Simulation summary

Ca2ScO3Cl (space group #129) was studied in r2SCAN, where its atomic volume equals 15.4 Å3/atom.

ordered Zn0.25Mg0.75Se0.25Te0.25S0.5 (space group #25) was studied in r2SCAN+D4, where its atomic volume equals 24.8 Å3/atom.

Ta2NbW3C3 (space group #156) was studied in PET-OMat-S (machine-learned potential), where its atomic volume equals 13.3 Å3/atom.

Ge2Sn4Se5Te (space group P3m1) (-0.5% biaxial strain in the (11-20) plane) was studied in PBEsol, where its atomic volume equals 25.4 Å3/atom.

Within PET-MAD-S 1.6 (machine-learned potential), ordered Ge0.5Si2.5C (space group #25) is found to have an atomic volume of 14.7 Å3/atom.

ordered MgGe0.5Si0.5P2 (space group #82) was studied in r2SCAN, where its atomic volume equals 21.4 Å3/atom.

As measured, unstrained NiWO4 (P2/c) has a volume of 10.65 Å³/atom (diffraction). wolframite-type NiWO4 ((010)-plane biaxial strain: -0.75%) was studied in HSE06 (remark: not the ground state), where its atomic volume equals 10.6 Å3/atom.

Within MACE-MPA-0 (machine-learned potential), Ti3GeTe8 (space group #3) is found to have an atomic volume of 27.9 Å3/atom.

Within rev-vdW-DF2, K2Li2HfSe4 (space group #12) is found to have an atomic volume of 24.2 Å3/atom.

Within PBEsol, CaYGaSi (space group #38) is found to have an atomic volume of 22.9 Å3/atom.

ordered Cd0.25Zn0.75O (space group #115) was studied in r2SCAN, where its atomic volume equals 12.8 Å3/atom.

Within PBEsol, ordered Ga0.5Al0.5N (space group #166) (+0.75% uniaxial strain parallel to [0001]) is found to have an atomic volume of 8.9 Å3/atom.

Ag2PbSeTe2 (space group #36) was studied in HISS, where its atomic volume equals 32.4 Å3/atom.

Within HSE06, ordered Ga0.625Al0.375As (space group #160) is found to have an atomic volume of 22.9 Å3/atom.

Within r2SCAN, CdZn4Se3Te2 (space group Imm2) is found to have an atomic volume of 26.2 Å3/atom.

ZrRu2In (space group #65) was studied in r2SCAN+SOC, where its atomic volume equals 16.9 Å3/atom.